DFT results

Zr2ScKO6 in I-42m, at p = 4.5 GPa by SevenNet-l3i5 (machine-learned potential) -> mean atomic volume 13 Å^3/atom
Ag5Sr in P6/mmm by RPBE -> electronic DOS g(E_F) 0.425 states/eV per atom
Nb in Fm-3m by GFN1-xTB (tight binding) -> mean atomic volume 19 Å^3/atom; vs expt.: Nb (Im-3m): volume = 18.07 Å³/atom (diffraction)
trigonal Ge2Sb2Te5, strained +1.8% in shear between [11-20] and [0001] by PBE0@PBE (remark: doubtful: the k-points may have missed a band edge, or a crossing of bands) -> computed band gap E_g 1.0 eV; vs expt.: unstrained Ge2Sb2Te5 (hexagonal, P-3m1): optical gap = 0.5 eV